{"compound": "rhombohedral potassium scandium telluride KScTe2", "space_group": "R-3m", "method": "G0W0 with spin-orbit coupling", "calculated band gap [eV]": 1.83}
{"compound": "monoclinic RbNaSiO3", "space_group": "Cc", "method": "r²SCAN", "calculated least direct gap [eV]": 4.67}
{"compound": "triclinic NbO2(ClO2)", "space_group": "P1", "method": "r²SCAN+rVV10", "density [g/cm³]": 3.60, "cohesive energy [eV/atom]": 4.78}
{"compound": "tetragonal palladium silver hydride Pd2AgH2", "space_group": "I4/mmm", "system": "compare: mixture", "method": "BEEF-vdW against the same mixture", "energy in BEEF-vdW above the mixture of its competing phases [meV per atom]": 24}
{"compound": "Sc3Ga3Al2O12", "space_group": "Ia-3d", "method": "GGA-PBEsol", "volume [Å³ per atom]": 10.3}
{"compound": "tetragonal calcium cadmium oxide CaCdO2", "space_group": "I41/amd", "method": "r²SCAN with independent particles and HSE06's gap, where absorption reaches 1 per μm", "remark": "by direct transitions alone, 1.01 eV above the indirect gap", "photon energy at which absorption reaches 1 per μm [eV]": 3.54}
{"compound": "Ba3SrSn3Si", "space_group": "Amm2", "method": "r²SCAN, harmonic", "lowest optical phonon at Γ (negative if imaginary) by r2SCAN [cm⁻¹]": 64, "highest phonon at Γ without the LO shift by r2SCAN [cm⁻¹]": 251, "lowest phonon among the waves that double the cell (negative if imaginary) by r2SCAN [cm⁻¹]": 31, "most imaginary phonon (negative, or 0 if there is none) by r2SCAN [cm⁻¹]": 0, "top of the phonon spectrum by r2SCAN [cm⁻¹]": 252, "mean phonon frequency by r2SCAN [cm⁻¹]": 100}
{"compound": "triclinic silver dimolybdate", "method": "a fit to the RPA's screening (on r²SCAN's bands)", "inverse range of the screening [Å⁻¹]": 1.38}
{"compound": "trigonal thallium lanthanum cadmium selenide TlLaCd3Se5", "space_group": "P3m1", "method": "r²SCAN+rVV10", "density-of-states mass of the electrons [mₑ]": 0.17, "electron mass in the lightest direction [mₑ]": 0.14, "electron mass in the heaviest direction [mₑ]": 0.32, "electrons' distance to the next band at their edge [eV]": 0.89, "density-of-states mass of the holes [mₑ]": 3.21, "hole mass in the lightest direction [mₑ]": 0.88}
{"compound": "rhombohedral Sn3Te2I2", "space_group": "R-3m", "method": "the Wannier-Mott model (on r²SCAN's masses and permittivity)", "binding energy of the exciton by the Wannier-Mott model [eV]": 0.009, "radius of the exciton by the Wannier-Mott model [Å]": 59.7}
{"compound": "monoclinic stannous tungstate", "space_group": "P21/c", "method": "r²SCAN+rVV10", "magnetic moment [μB per atom]": 0.00}
{"compound": "ZrAuIn", "space_group": "F-43m", "method": "r²SCAN, of the electrons alone", "refractive index": 4.553, "birefringence": 0.000}
{"compound": "CaNiPt2Al2", "space_group": "Cmmm", "method": "r²SCAN", "volume [Å³ per atom]": 16.6}
{"compound": "delafossite AgScO2", "space_group": "R-3m", "method": "HSE", "calculated band gap [eV]": 3.54, "experiment": "optical gap = 3.8 eV (powder, diffuse reflectance)"}
{"compound": "LiI", "space_group": "P63mc", "method": "GGA-PBEsol", "magnetic moment [μB per atom]": 0.00}
{"compound": "monoclinic titanium telluride Ti3Te4", "space_group": "C2/m", "method": "r²SCAN+rVV10", "density [g/cm³]": 6.30, "energy above competing phases [meV/atom]": -23, "cohesive energy [eV/atom]": 4.41, "states at Fermi level [per eV per atom]": 0.56}